Simulation summary

| compound | space group | functional | volume per atom [Å³/atom] | experimental value |
|---|---|---|---|---|
| FePdRh | P4/nmm | GGA-PBEsol | 13.2 | - |
| CuGa3Nd | I4mm | SevenNet-0 (machine-learned potential) | 19.0 | volume 18.29 Å³/atom (200 K, diffraction) |
| ordered Hf0.5Zr0.5Au | P4mm | LDA | 18.6 | - |
| NiAgCu4 | P-3m1 | GGA-PBEsol | 12.2 | - |
| TiNbCN | C2/m | GGA-PBEsol | 10.2 | - |
| Ag2Au2Mg3 | R-3m | EAM (force field) | 19.0 | - |
| In2Ga2STe3 | R3m | r²SCAN | 26.1 | - |
| H4Na2Pd | I4/mmm | GGA-PBEsol | 12.9 | - |